DFT results

With HSE06+D3(BJ), we obtain for trigonal SnSiSSe3 (P3m1) (using the SnGeSSe3 cell parameters) a computed smallest direct gap of 1.771 eV.
Calculations on triclinic MgP4O8 (P-1) with hybrid DFT (HSE06) yield a computed smallest direct gap of 1.986 eV.
Calculations on delafossite GaCuO2 (under uniaxial strain of +1.6% in the [0001] direction, other dimensions fixed) with HISS yield a computed smallest direct gap of 4.673 eV. Experimentally, unstrained GaCuO2 (Pna21) has a band gap of 1.47 eV (powder, diffuse reflectance absorption edge).
With DD-r²SCANH+SOC, we obtain for trigonal Ga3Ca3Ge2SbO14 (P321) a computed smallest direct gap of 6.860 eV.
Calculations on orthorhombic InAlRaTe4 (I222) (+1.2% strain applied along the [100] axis) with hybrid DFT (HSE06) yield a computed smallest direct gap of 2.237 eV, a strain energy of 0.815 meV atom⁻¹ and a uniaxial stress σ (positive in tension) of 0.554 GPa.
Calculations on scheelite SrWO4 (I41/a) (+1.5% uniaxial strain along [110]) with DFT (r2SCAN) yield a computed smallest direct gap of 4.933 eV.
With hybrid DFT (HSE06), we obtain for MgBiSe2Br (C2/m) a computed smallest direct gap of 2.666 eV.
Calculations on trigonal Sn2HfS4Se2 (P-3m1) with DFT (r2SCAN) yield a computed smallest direct gap of 1.582 eV.
Calculations on orthorhombic Si3GeO8 (Pmmm) with DSH yield a computed smallest direct gap of 7.950 eV.
With hybrid DFT (HSE06), we obtain for monoclinic Ga2In2PSb3 (Cm) (pressure: 6 GPa) a computed smallest direct gap of 1.204 eV.
Calculations on cubic ZrAg3KSe4 (P-43m) (+0.8% strain applied along the [110] axis) with DFT (LDA) yield a computed smallest direct gap of 1.548 eV.
With revPBE0, we obtain for HfZrIr2As2 (P-4m2) a computed smallest direct gap of 1.306 eV.